cobalt phosphosulphide (CoPS) (Pmn2$_1$, #31), (010) surface plane, 8.7 Å thick film; r2SCAN+rVV10; surface energy: 1.91 J/m²
AlCu$_4$Ga$_3$Zn$_2$ (Pmm2, #25); r²SCAN; density: 7.151 g/cm³; mean distance to the nearest neighbour: 2.473 Å; mean distance from Al to its 10 nearest neighbours: 2.700 Å; mean distance from Ga to its 10 nearest neighbours: 2.675 Å
delafossite AgO$_2$Sc, (11$\bar{2}$0) surface plane, 9.6 Å thick film; optB88-vdW; electron affinity: 3.03 eV
HfZr2S4Se2 (P-3m1), neutral Zr-on-Hf antisite, 63-atom cell; HSE06+D3(BJ); calculated widest gap near the Fermi level: 1.266 eV; calculated gap between filled and empty levels: 1.266 eV
Sn (Pa-3); GGA-PBEsol; density of states within about 0.2 eV of the Fermi level: 0.445 states/eV per atom
ZrTiSe3Te (Pm), Sb substituting for Te (next to 2 Ti and 1 Zr), 1 in 4; TM; density of states within about 0.4 eV of the Fermi level: 0.355 states/eV per atom
O$_4$Sr$_5$ (I4/m, #87), (001) surface plane, 10.4 Å thick film; HSE; calculated band gap: 0.66 eV
chalcopyrite silver selenogallate; HSE; volume: 25.1 Å³ per atom [measured: volume 24.42 Å³/atom (diffraction)]